Calculated properties

## hexagonal Lu$_{2}$O$_{3}$
DFT-PBE results
wavenumber of the lowest-lying optical phonon at the Brillouin zone centre (negative if imaginary): 100.8 cm-1
average electronic part of the relative permittivity: 4.296
measured: Lu2O3 (Ia-3): electronic permittivity = 4

## face-centered cubic Cu
DFT-PBE results
mean density of states in a window of roughly ±0.2 eV centred on E$_{F}$: 0.305 states/eV per atom
average Fermi velocity: 10.89 10⁵ m/s
Hill-averaged shear modulus G$_{H}$: 50.30 GPa
VRH Young's modulus: 134.8 GPa
elastic stiffness constant C$_{11}$: 175.1 GPa
elastic stiffness constant C$_{12}$: 123.2 GPa
measured: shear modulus = 48.3 GPa (fcc), Young's modulus = 125 GPa (annealed), C11 = 168.4 GPa (cubic, single crystal, 298 K), C12 = 121 GPa (single crystal, 300 K)

## α-Cl$_{3}$Mo (C2/m), -3.6% biaxial strain in the (001) plane
DFT (LDA) results
net magnetic moment μ: 0.00 μ_B/atom

## orthorhombic Al$_{2}$LaLuO$_{6}$ (Pmma)
DFT-PBE results
remark: doubtful
m$_{h}$* (harmonic average over directions): 1.481 m_e

## monoclinic GaIn$_{7}$NSb$_{7}$ (Cm)
PET-OMat-S (machine-learned potential) results
compression modulus: 38 GPa

## monoclinic Cl$_{2}$Mn (C2/m), +4.5% shear strain between [010] and [100]
PBE0 results
highest spin moment of any atom: 4.564 μB

## trigonal CrN$_{3}$SiZr (P3m1)
AM05 results
mean density of states in a window of roughly ±0.4 eV centred on E$_{F}$: 0.274 states/eV per atom
highest spin moment of any atom: 2.398 μB

## cubic AlO$_{2}$Tl (Fd$\bar{3}$m)
DFT-PBE results
mean atomic volume: 16.6 Å³/atom
measured: AlO2Tl (R-3m): volume = 14.90 Å³/atom (diffraction)

## orthorhombic PdS$_{2}$ (Pbca), -0.8% biaxial strain in the (010) plane
optB88-vdW results
remark: doubtful
mean density of states in a window of roughly ±0.4 eV centred on E$_{F}$: 0.206 states/eV per atom

## trigonal Re$_{2}$Se$_{3}$Te (P3m1)
PBE+D3(BJ) results
formation energy from the elements: -0.02 eV/atom

## alpha-Hf
DFT-r2SCAN results
mean atomic volume: 22.2 Å³/atom
measured: volume = 22.38 Å³/atom (diffraction)

## tetragonal CHf$_{3}$N$_{3}$Ti (P4mm), -1% biaxial strain in the (110) plane
DFT-PBE results
theoretical E$_{g}$: 0.00 eV

## tetragonal CuI$_{2}$ (P4/mmm)
DFT (LDA) results
remark: doubtful: it includes the strain energy of another functional's geometry
formation energy from the elements: -0.15 eV/atom

## rhombohedral C$_{3}$Si$_{3}$Sn$_{2}$Ti$_{2}$ (R3m)
rev-vdW-DF2 results
ρ$_{calc}$: 4.783 g/cc
mean nearest-neighbour distance: 2.098 Å
lattice constant a: 3.176 Å
c-axis lattice parameter: 54.07 Å
average distance from the Ti site to the atoms in its nearest-neighbour shell: 2.660 Å

## GaInS$_{2}$, 2D sheet, on the lattice of InGaSe2
r2SCAN+SOC results
remark: doubtful
conduction band minimum below the vacuum level: 4.78 eV

## β-Ge$_{3}$N$_{4}$, -1.5% uniaxial strain along [1-100]
HSE06@PBE results
theoretical E$_{g}$: 3.70 eV

## orthorhombic O$_{3}$W (Cmcm)
TPSS results
conduction-band effective mass: 0.37 m_e
measured: O3W (P21/c): electron mass = 0.9 m_e (298 K, approximate value)

## Ag3In4Bi (Pm)
DFT-PBEsol results
formation energy from the elements: 0.01 eV/atom

## CaCo2PAs (I4mm)
DFT (LDA) results
net magnetic moment μ: 0.21 μ_B/atom

## rhombohedral LiNaO$_{6}$Ta$_{2}$ (R3)
MACE-MPA-0 (machine-learned potential) results
remark: without LO-TO splitting
ω$_{max}$(Γ): 917 cm-1

## MoS2, sheet
revTPSS results
wavenumber of the lowest-lying optical phonon at the Brillouin zone centre (negative if imaginary): 282.8 cm-1

## trigonal O$_{6}$ScTi$_{2}$Y (P$\bar{3}$m1)
MACE-MPA-0 (machine-learned potential) results
Hill-averaged shear modulus G$_{H}$: 54.11 GPa
VRH Young's modulus: 147.2 GPa
elastic stiffness constant C$_{11}$: 248.1 GPa
elastic stiffness constant C$_{12}$: 169.5 GPa
elastic stiffness constant C$_{13}$: 125.2 GPa
elastic stiffness constant C$_{33}$: 248.6 GPa

## monoclinic Bi$_{3}$SbSeTe$_{5}$ (Cm)
r2SCAN+rVV10 results
theoretical minimum direct energy gap: 0.277 eV

## K2TaNbO6 (P4mm), +0.8% biaxial strain in the (001) plane
HSE06@PBE results
theoretical minimum direct energy gap: 4.186 eV

## monoclinic CoCu (Cm)
DFT-PBEsol results
net magnetic moment μ: 0.76 μ_B/atom

## elpasolite Cl$_{6}$Cs$_{2}$LiY
DFT-PBEsol results
theoretical minimum direct energy gap: 4.855 eV
measured: band gap = 7.5 eV (estimate from optical spectroscopy)

## In3B5C (Amm2)
SevenNet-0 (machine-learned potential) results
remark: doubtful: it relaxed to a cell whose proportions differ from the given one's by over 8%
wavenumber of the lowest-lying optical phonon at the Brillouin zone centre (negative if imaginary): -62.31 cm-1

## zinc-blende SZn, +2% biaxial strain in the (001) plane
DFT-PBEsol results
mean atomic volume: 19.7 Å³/atom
measured: unstrained SZn (F-43m): volume = 19.09 Å³/atom (diffraction)

## orthorhombic AgH$_{2}$Li (Pmn2$_{1}$)
DFT (LDA) results
conduction-band effective mass: 0.23 m_e

## HfS$_{2}$, 2D sheet
PET-OMAD-S (machine-learned potential) results
wavenumber of the lowest-lying optical phonon at the Brillouin zone centre (negative if imaginary): 136.9 cm-1

## S$_{2}$Zr, 2D sheet
DFT-PBEsol results
conduction band minimum below the vacuum level: 5.35 eV

## trigonal S$_{3}$SnTaTe (P3m1)
DFT-PBEsol results
mean density of states in a window of roughly ±0.2 eV centred on E$_{F}$: 0.481 states/eV per atom